Computed values

With HISS+SOC, we obtain for tetragonal Au4In [I4/m, tetragonal] a volume per atom of 18 A^3/atom.
Calculations on delafossite silver gallium oxide [R-3m, rhombohedral] (-0.8% [0001] uniaxial strain) with HSE06 yield a volume per atom of 12 A^3/atom. In experiments on unstrained AgGaO2 (Pna21), the volume is 13.59 Å³/atom (293 K, diffraction).